First-principles data

Within DFT (r2SCAN), RbBa2Bi2O7 in I4/mmm is found to have an atomic volume of 17.1 A^3/atom. CaB2C16 in Cm, no. 8 (ISPIN = 1) was studied in DFT (r2SCAN), where its atomic volume equals 11.5 A^3/atom. spinel Co2ZnO4 was studied in r2SCAN+U+rVV10, where its atomic volume equals 9.3 A^3/atom. In the lab, CrPbO4 (P21/c) shows a volume of 14.67 Å³/atom (diffraction). CrPbO4 in I41/a, no. 88 was studied in DFT (r2SCAN), where its atomic volume equals 14.0 A^3/atom. Within DFT (r2SCAN), TaTiCaNaO6 in P21, no. 4 is found to have an atomic volume of 11.5 A^3/atom. Within DFT (r2SCAN), Ir2SnBaO6 in C2/m, no. 12 is found to have an atomic volume of 15.8 A^3/atom. Ni3AlTe2 in P63/mmc was studied in r2SCAN+rVV10, where its atomic volume equals 18.0 A^3/atom. IrLa2Si3 in P6/mmm, no. 191 was studied in DFT (r2SCAN), where its atomic volume equals 21.7 A^3/atom. AlGaZnCu2Se5 in P1, no. 1 was studied in DFT (r2SCAN), where its atomic volume equals 21.9 A^3/atom. Cd2HgSeS2 in Cmc21, no. 36 was studied in r2SCAN+rVV10, where its atomic volume equals 26.3 A^3/atom. Within DFT (r2SCAN), Al4Zn in I4/m, no. 87 is found to have an atomic volume of 15.7 A^3/atom. Within hybrid DFT (HSE06), Nb2Au3Cu3Se8 in R3m, no. 160 is found to have an atomic volume of 26.0 A^3/atom. Fe7O12 in Im-3, no. 204 was studied in DFT (r2SCAN), where its atomic volume equals 10.3 A^3/atom. W2O5 in C2/c, no. 15 was studied in r2SCAN+U, where its atomic volume equals 11.8 A^3/atom. Within r2SCAN+rVV10, ordered CdSb0.25P0.75 in P21, no. 4 is found to have an atomic volume of 23.1 A^3/atom. Within r2SCAN+U, Cu2MgHfO4 in Pnnm is found to have an atomic volume of 12.5 A^3/atom.